First-principles data

formula; space group; case; functional; remark; result; measured
Fe2Co3Pt4; C2/m, No. 12; -; SevenNet-0 (machine-learned potential); -; "isotropic shear modulus μ (Hill approximation) 48.79 GPa; Young's modulus E in the Hill approximation 134.8 GPa; Poisson's ratio (Voigt–Reuss–Hill average) 0.382; longitudinal sound speed in the polycrystalline material 4.168 km s⁻¹; transverse acoustic velocity vT in polycrystalline form 1.822 km s⁻¹; Debye temperature from elastic wave velocities 257.8 K"; -
Fe7Ni; Cmmm, No. 65; -; PET-OMat-S (machine-learned potential); -; "isotropic shear modulus μ (Hill approximation) 62.63 GPa; Young's modulus E in the Hill approximation 163.5 GPa; Poisson's ratio (Voigt–Reuss–Hill average) 0.305; longitudinal sound speed in the polycrystalline material 5.223 km s⁻¹; transverse acoustic velocity vT in polycrystalline form 2.767 km s⁻¹; Debye temperature from elastic wave velocities 409.0 K"; -
SrPd2In; P63/mmc; -; SevenNet-l3i5 (machine-learned potential); -; "isotropic shear modulus μ (Hill approximation) 19.79 GPa; Young's modulus E in the Hill approximation 52.38 GPa; C11 102.7 GPa; C12 58.66 GPa; C13 25.87 GPa; C33 56.29 GPa"; -
Fe2Co2Al; R-3m; -; PET-OMat-S (machine-learned potential); -; "isotropic shear modulus μ (Hill approximation) 85.54 GPa; Young's modulus E in the Hill approximation 219.0 GPa; C11 321.7 GPa; C12 104.8 GPa; C13 77.76 GPa; C33 329.7 GPa"; -
Ag2ScAlO4; R-3m, No. 166; -; SevenNet-l3i5 (machine-learned potential); -; "isotropic shear modulus μ (Hill approximation) 40.40 GPa; Young's modulus E in the Hill approximation 110.2 GPa; C11 204.2 GPa; C12 85.42 GPa; C13 74.85 GPa; C33 378.4 GPa"; -
Co4NiCu3; R-3m; -; PET-OMat-S (machine-learned potential); -; "isotropic shear modulus μ (Hill approximation) 74.93 GPa; Young's modulus E in the Hill approximation 197.2 GPa; C11 309.2 GPa; C12 129.6 GPa; C13 100.2 GPa; C33 331.6 GPa"; -
LiSc4Co2; R-3m, No. 166; with the lattice vectors of LiSc4Ir2; PET-OMat-S (machine-learned potential); -; "isotropic shear modulus μ (Hill approximation) 11.19 GPa; Young's modulus E in the Hill approximation 31.46 GPa; C11 70.80 GPa; C12 42.02 GPa; C13 53.74 GPa; C33 60.32 GPa"; -
VCr5; Cmmm, No. 65; -; PET-OMat-S (machine-learned potential); -; "isotropic shear modulus μ (Hill approximation) 100.7 GPa; Young's modulus E in the Hill approximation 261.5 GPa; Poisson's ratio (Voigt–Reuss–Hill average) 0.299; longitudinal sound speed in the polycrystalline material 6.935 km s⁻¹; transverse acoustic velocity vT in polycrystalline form 3.715 km s⁻¹; Debye temperature from elastic wave velocities 542.6 K"; -
Ga2Al4P5As; Cm; -; GFN1-xTB (tight binding); -; "isotropic shear modulus μ (Hill approximation) 36.59 GPa; Young's modulus E in the Hill approximation 92.69 GPa; Poisson's ratio (Voigt–Reuss–Hill average) 0.267; empirically estimated Vickers hardness 5.526 GPa; longitudinal sound speed in the polycrystalline material 6.161 km s⁻¹; transverse acoustic velocity vT in polycrystalline form 3.476 km s⁻¹"; -
W2FePt9; P4/mmm; -; PET-OMat-S (machine-learned potential); -; "isotropic shear modulus μ (Hill approximation) 87.50 GPa; Young's modulus E in the Hill approximation 233.9 GPa; C11 329.7 GPa; C12 192.9 GPa; C13 197.5 GPa; C33 313.2 GPa"; -
MgCdTe2; P-4m2, No. 115; -; PBEsol+D3(BJ); -; "isotropic shear modulus μ (Hill approximation) 10.69 GPa; Young's modulus E in the Hill approximation 29.50 GPa; C11 61.28 GPa; C12 27.36 GPa; C13 35.61 GPa"; -
PtCo2Ni9; P4/mmm, No. 123; pressurized to 4 GPa; EAM (force field); -; "isotropic shear modulus μ (Hill approximation) 80.93 GPa; Young's modulus E in the Hill approximation 214.8 GPa; C11 268.1 GPa; C12 178.5 GPa; C13 178.0 GPa; C33 258.9 GPa"; -
Ca2Ag; I4/mcm, No. 140; -; PET-OMAD-S (machine-learned potential); -; "isotropic shear modulus μ (Hill approximation) 16.09 GPa; Young's modulus E in the Hill approximation 40.88 GPa; C11 52.47 GPa; C12 21.29 GPa; C13 19.11 GPa; C33 44.19 GPa"; -
COS; R3m, No. 160; -; r²SCAN+D3(BJ); -; "isotropic shear modulus μ (Hill approximation) 3.98 GPa; Young's modulus E in the Hill approximation 10.01 GPa; C11 10.97 GPa; C12 4.67 GPa; C13 0.81 GPa"; -
Mg3STe2; Imm2, No. 44; -; r2SCAN; -; "isotropic shear modulus μ (Hill approximation) 16.07 GPa; Young's modulus E in the Hill approximation 42.97 GPa; Poisson's ratio (Voigt–Reuss–Hill average) 0.337; longitudinal sound speed in the polycrystalline material 4.397 km s⁻¹; transverse acoustic velocity vT in polycrystalline form 2.182 km s⁻¹"; -
Si24H56BiI9N4; P-1, No. 2; -; r2SCAN; -; "isotropic shear modulus μ (Hill approximation) 1.60 GPa; Young's modulus E in the Hill approximation 4.12 GPa; Poisson's ratio (Voigt–Reuss–Hill average) 0.291; longitudinal sound speed in the polycrystalline material 1.696 km s⁻¹; transverse acoustic velocity vT in polycrystalline form 0.921 km s⁻¹"; -
AgSbTe2; Cmmm, No. 65; -; PET-MAD-S 1.6 (machine-learned potential); -; "isotropic shear modulus μ (Hill approximation) 23.07 GPa; Young's modulus E in the Hill approximation 59.81 GPa; Poisson's ratio (Voigt–Reuss–Hill average) 0.296; longitudinal sound speed in the polycrystalline material 3.326 km s⁻¹; transverse acoustic velocity vT in polycrystalline form 1.790 km s⁻¹; Debye temperature from elastic wave velocities 196.0 K"; AgSbTe2 (alloy, Fm-3m): longitudinal speed of sound = 2.758 km/s (97% dense, ultrasonic pulse-echo), transverse speed of sound = 1.629 km/s (97% dense, ultrasonic pulse-echo)
C6H6AlIO2; P-1, No. 2; -; rVV10; -; "isotropic shear modulus μ (Hill approximation) 7.17 GPa; Young's modulus E in the Hill approximation 18.11 GPa; Poisson's ratio (Voigt–Reuss–Hill average) 0.263"; -
cubic KTaO3; -; initial space group P4mm; SevenNet-0+D3(BJ) (machine-learned potential); -; "isotropic shear modulus μ (Hill approximation) 116.2 GPa; Young's modulus E in the Hill approximation 289.8 GPa; C11 418.5 GPa; C12 76.82 GPa; C44 89.43 GPa; relative energy E_rel (reference: Pm-3m structure) 0.00 meV/atom"; shear modulus = 124 GPa, Young's modulus = 316 GPa, C11 = 434.4 GPa (cubic perovskite, single crystal, Brillouin scattering), C12 = 103 GPa (cubic, single crystal, 298 K), C44 = 99 GPa (cubic perovskite, single crystal, Brillouin scattering)
SrYAgSe3; Cmcm, No. 63; -; MACE-MPA-0 (machine-learned potential); -; "isotropic shear modulus μ (Hill approximation) 17.57 GPa; Young's modulus E in the Hill approximation 46.21 GPa; Poisson's ratio (Voigt–Reuss–Hill average) 0.315; longitudinal sound speed in the polycrystalline material 3.426 km s⁻¹; transverse acoustic velocity vT in polycrystalline form 1.780 km s⁻¹; Debye temperature from elastic wave velocities 200.2 K"; -
BaCF; C2/m, No. 12; -; PET-MAD-S 1.6 (machine-learned potential); -; "isotropic shear modulus μ (Hill approximation) 20.16 GPa; Young's modulus E in the Hill approximation 53.06 GPa; Poisson's ratio (Voigt–Reuss–Hill average) 0.316; longitudinal sound speed in the polycrystalline material 4.159 km s⁻¹; transverse acoustic velocity vT in polycrystalline form 2.158 km s⁻¹; Debye temperature from elastic wave velocities 258.5 K"; -
Na2TlPS4; I-42m, No. 121; -; SevenNet-l3i5 (machine-learned potential); doubtful: the cell is unstable against strain in DFT; "isotropic shear modulus μ (Hill approximation) 4.78 GPa; Young's modulus E in the Hill approximation 13.41 GPa; C11 40.70 GPa; C12 14.42 GPa; C13 16.81 GPa; C33 30.30 GPa"; -
HfPdGa; P-62m, No. 189; -; MACE-MPA-0 (machine-learned potential); doubtful: it relaxed to a cell whose proportions differ from the given one's by over 8%; "isotropic shear modulus μ (Hill approximation) 51.61 GPa; Young's modulus E in the Hill approximation 138.6 GPa; C11 233.4 GPa; C12 110.7 GPa; C13 129.9 GPa; C33 148.2 GPa"; -
YbRuSe3; Pnma; -; SevenNet-0 (machine-learned potential); doubtful: it relaxed to a cell whose proportions differ from the given one's by over 8%; "isotropic shear modulus μ (Hill approximation) 26.19 GPa; Young's modulus E in the Hill approximation 70.85 GPa; Poisson's ratio (Voigt–Reuss–Hill average) 0.353; longitudinal sound speed in the polycrystalline material 3.692 km s⁻¹; transverse acoustic velocity vT in polycrystalline form 1.761 km s⁻¹; Debye temperature from elastic wave velocities 216.9 K"; -
NaO; Cmce, No. 64; -; SevenNet-0 (machine-learned potential); -; "isotropic shear modulus μ (Hill approximation) 20.21 GPa; Young's modulus E in the Hill approximation 52.57 GPa; Poisson's ratio (Voigt–Reuss–Hill average) 0.301; longitudinal sound speed in the polycrystalline material 5.484 km s⁻¹; transverse acoustic velocity vT in polycrystalline form 2.927 km s⁻¹; Debye temperature from elastic wave velocities 406.6 K"; -
Co7Cu; Fm-3m; -; MACE-MPA-0 (machine-learned potential); -; "isotropic shear modulus μ (Hill approximation) 96.37 GPa; Young's modulus E in the Hill approximation 249.5 GPa; C11 279.4 GPa; C12 163.6 GPa; C44 135.6 GPa; Poisson's ratio (Voigt–Reuss–Hill average) 0.294"; -
double perovskite Ba2MnWO6; Fm-3m; -; PBEsol; not the ground state; "isotropic shear modulus μ (Hill approximation) 51.66 GPa; Young's modulus E in the Hill approximation 134.8 GPa; C11 153.9 GPa; C12 95.66 GPa; C44 75.78 GPa; largest atomic spin magnetic moment 4.327 Bohr magnetons"; ordered moment = 4.5 μB (for Mn, give or take 0.1, at 2 K, by neutron diffraction, on a powder)
PbB2Se4; I422, No. 97; -; MACE-MPA-0 (machine-learned potential); -; "isotropic shear modulus μ (Hill approximation) 19.04 GPa; Young's modulus E in the Hill approximation 49.53 GPa; C11 55.15 GPa; C12 39.56 GPa; C13 19.70 GPa; C33 110.3 GPa"; -
Pd7Hg; Fm-3m, No. 225; -; PET-MAD-S 1.6 (machine-learned potential); -; "isotropic shear modulus μ (Hill approximation) 42.52 GPa; Young's modulus E in the Hill approximation 117.1 GPa; C11 191.3 GPa; C12 142.4 GPa; C44 61.55 GPa; Poisson's ratio (Voigt–Reuss–Hill average) 0.377"; -
TaCoSi; R-3m, No. 166; -; r2SCAN; -; "isotropic shear modulus μ (Hill approximation) 100.1 GPa; Young's modulus E in the Hill approximation 256.7 GPa; C11 320.6 GPa; C12 125.3 GPa; C13 132.4 GPa"; -
NaScSe2; P63/mmc, No. 194; with the lattice vectors of NaScS2; PBEsol; -; "isotropic shear modulus μ (Hill approximation) 37.12 GPa; Young's modulus E in the Hill approximation 96.85 GPa; C11 134.4 GPa; C12 59.36 GPa; C13 56.88 GPa"; -
Zr4RuRh; P4/mmm, No. 123; -; PET-OMat-S (machine-learned potential); -; "isotropic shear modulus μ (Hill approximation) 53.46 GPa; Young's modulus E in the Hill approximation 141.3 GPa; C11 223.2 GPa; C12 98.09 GPa; C13 91.07 GPa; C33 187.0 GPa"; -